First-principles data

PW91 gives tetragonal intermetallic Fe₅Co₃Pt₂ in P4/mmm, tetragonal ((001)-plane biaxial strain: -3%, cell clamped out of plane) a density of states within about 0.2 eV of the Fermi level of 0.717 states/eV per atom, a spin polarisation near the Fermi level of -53.29 % and a largest spin moment on one atom of 2.888 μB. DFT-r2SCAN predicts that monoclinic intermetallic Pt₂CuAl₅ in Pm, monoclinic (+1.5% (010) biaxial strain) has a density of states within about 0.2 eV of the Fermi level of 0.283 states/eV per atom, an energy relative to the unstrained cell of 1.896 meV/atom and a mean in-plane stress, positive in tension of 1.502 GPa. DFT-PBE gives rhombohedral CHf₅N₄ in R3̄m, rhombohedral a density of states within about 0.2 eV of the Fermi level of 0.291 states/eV per atom. DFT-r2SCAN predicts that tetragonal intermetallic TaMoCuAl₅ in P4/mmm, tetragonal (-2% (001) biaxial strain) has a density of states within about 0.2 eV of the Fermi level of 0.306 states/eV per atom, an energy relative to the unstrained cell of 14.16 meV/atom and a mean in-plane stress, positive in tension of -7.904 GPa. LAK predicts that orthorhombic intermetallic LaNiAl₂ in Cmmm, orthorhombic has a density of states within about 0.2 eV of the Fermi level of 0.660 states/eV per atom. DFT-PBE predicts that hexagonal B₂Ti has a density of states within about 0.2 eV of the Fermi level of 0.131 states/eV per atom. optB88-vdW gives trigonal ordered NbSe₀.₅Te₁.₅ in P3m1, trigonal a density of states within about 0.2 eV of the Fermi level of 1.085 states/eV per atom. LAK gives monoclinic tantalum niobium nitride (TaNbN) in Cm, monoclinic (-0.8% (001) biaxial strain) a density of states within about 0.2 eV of the Fermi level of 0.333 states/eV per atom. rVV10 gives orthorhombic ordered W₀.₅Mo₀.₅S₃ in Amm2, orthorhombic a density of states within about 0.2 eV of the Fermi level of 0.328 states/eV per atom. PBE+rVV10L predicts that hexagonal ordered Ta₀.₅Nb₀.₅N in P6̄m2, hexagonal (+3.6% shear, axes [11̄00] and [0001]) has a density of states within about 0.2 eV of the Fermi level of 0.197 states/eV per atom, a mean Fermi velocity of 4.318 10⁵ m/s, an energy relative to the unstrained cell of 8.820 meV/atom and a shear stress of 7.347 GPa. DFT (LDA) gives SnGe in I-4m2 (+2.4% biaxial strain in the (001) plane) a density of states within about 0.2 eV of the Fermi level of 0.144 states/eV per atom. DFT-PBEsol predicts that monoclinic titanium iridium palladium silicide (TiIrPd₂Si₄) in Pm, monoclinic ((001)-plane biaxial strain: +2%, cell clamped out of plane) has a density of states within about 0.2 eV of the Fermi level of 0.306 states/eV per atom, an energy relative to the unstrained cell of 13.18 meV/atom and a mean in-plane stress, positive in tension of 7.210 GPa. RPBE gives trigonal ruthenium palladium iridium silicide (RuPdIrSi₆) in P3m1, trigonal a density of states within about 0.2 eV of the Fermi level of 0.380 states/eV per atom. PW91 gives CoNi2Si6 in I4/mmm a density of states within about 0.2 eV of the Fermi level of 0.174 states/eV per atom. DFT-r2SCAN gives trigonal ordered Ga₀.₅In₀.₅Sb in P3m1, trigonal (+2% (0001) biaxial strain) a density of states within about 0.2 eV of the Fermi level of 0.020 states/eV per atom. DFT (LDA) predicts that tetragonal strontium calcium aluminum oxide (SrCaAl₂O₆) in P4/mmm, tetragonal (-0.75% [001] uniaxial strain) has a density of states within about 0.2 eV of the Fermi level of 0.639 states/eV per atom. DFT-PBEsol gives orthorhombic ordered Cd₀.₁Zn₀.₉ in Amm2, orthorhombic ((001)-plane biaxial strain: +1.5%, cell clamped out of plane) (remark: doubtful: the k-mesh, or the interpolation on it, may be too coarse) a density of states within about 0.2 eV of the Fermi level of 0.264 states/eV per atom. DFT-PBE predicts that PtPdSi2 in Pmn21 (-3% biaxial strain in the (001) plane, other dimensions held) has a density of states within about 0.2 eV of the Fermi level of 0.238 states/eV per atom, an energy relative to the unstrained cell of 33.30 meV/atom and a mean in-plane stress, positive in tension of -12.59 GPa. WC gives Fe3Co in Cmmm (+0.8% uniaxial strain along [100]) a density of states within about 0.2 eV of the Fermi level of 1.041 states/eV per atom, a mean Fermi velocity of 3.202 10⁵ m/s, a spin polarisation near the Fermi level of -8.50 % and a largest spin moment on one atom of 2.332 μB. rSCAN predicts that tetragonal neodymium gold germanide (NdAu₂Ge₂) in I4/mmm, tetragonal (at the lattice parameters of NdAu₂Si₂) has a density of states within about 0.2 eV of the Fermi level of 0.758 states/eV per atom, a spin polarisation near the Fermi level of 64.99 % and a largest spin moment on one atom of 2.880 μB. WC predicts that trigonal calcium manganese phosphide (CaMn₂P₂) in P3̄m1, trigonal (at the lattice parameters of SrMn₂P₂) has a density of states within about 0.2 eV of the Fermi level of 0.673 states/eV per atom, a spin polarisation near the Fermi level of 19.59 % and a largest spin moment on one atom of 1.830 μB. When unstrained CaMn2P2 (P-3m1) is measured, the ordered moment is 4.2 μB (single crystal, for Mn, 6 K, single-crystal neutron diffraction). rev-vdW-DF2 gives tetragonal ordered InTe₀.₅Se₀.₅ in P4/mmm, tetragonal (under 3 GPa pressure) (remark: doubtful: the k-mesh, or the interpolation on it, may be too coarse) a density of states within about 0.2 eV of the Fermi level of 0.487 states/eV per atom and a mean Fermi velocity of 6.916 10⁵ m/s. rSCAN gives trigonal intermetallic TiTa in P3̄m1, trigonal a density of states within about 0.2 eV of the Fermi level of 1.327 states/eV per atom and a mean Fermi velocity of 3.065 10⁵ m/s. DFT-PBE gives a free-standing 2D crystal of NbSeTe (biaxial strain ε∥ = +2%) a density of states within about 0.2 eV of the Fermi level of 0.964 states/eV per atom. WC+SOC gives hexagonal zirconium niobium nitride (ZrNbN₂) in P6̄m2, hexagonal ((0001)-plane biaxial strain: +1%, cell clamped out of plane) a density of states within about 0.2 eV of the Fermi level of 0.408 states/eV per atom and a mean Fermi velocity of 4.146 10⁵ m/s. DFT (LDA) gives hexagonal titanium molybdenum sulfide (TiMoS₄) in P6̄m2, hexagonal (at the lattice parameters of MoWS₄) (remark: doubtful) a density of states within about 0.2 eV of the Fermi level of 0.178 states/eV per atom. DFT-PBEsol predicts that B1 CTa has a density of states within about 0.2 eV of the Fermi level of 0.312 states/eV per atom and a mean Fermi velocity of 9.622 10⁵ m/s. DFT (LDA) predicts that orthorhombic AsB₂In₂P₃ in Pmm2, orthorhombic has a density of states within about 0.2 eV of the Fermi level of 0.081 states/eV per atom. DFT-r2SCAN gives orthorhombic LiNbOS in Pmm2, orthorhombic (-1.6% [100] uniaxial strain) a density of states within about 0.2 eV of the Fermi level of 0.285 states/eV per atom and a mean Fermi velocity of 2.916 10⁵ m/s. DFT-PBEsol gives tetragonal tantalum titanium nitride (TaTiN) in P4/nmm, tetragonal (+0.5% (100) biaxial strain) a density of states within about 0.2 eV of the Fermi level of 0.982 states/eV per atom. r2SCAN+rVV10 predicts that AlCHf₂ MAX phase in P6₃/mmc, hexagonal has a density of states within about 0.2 eV of the Fermi level of 0.281 states/eV per atom. WC predicts that orthorhombic ordered TaSi₀.₅Ge₀.₅ in Pmm2, orthorhombic (+1% [010] uniaxial strain) has a density of states within about 0.2 eV of the Fermi level of 0.357 states/eV per atom and a mean Fermi velocity of 7.062 10⁵ m/s.